DFT results

BiCu6In (space group Pmm2) ((001) plane strained biaxially by +1.2%) was studied in DFT (PBE), where its atomic volume equals 16 Å³ per atom. Within DFT (PBE), MnNi9Pt2 (space group Cmmm) is found to have an atomic volume of 12 Å³ per atom. Within SCAN, tetragonal CsO2 ((001) plane strained biaxially by +1%) is found to have an atomic volume of 23 Å³ per atom. Measurements on unstrained CsO2 (I4/mmm) find a volume of 24.55 Å³/atom (diffraction). GeIScSe2 (space group I-4m2) ((001) plane strained biaxially by -1.6%) was studied in DFT (PBEsol), where its atomic volume equals 29 Å³ per atom.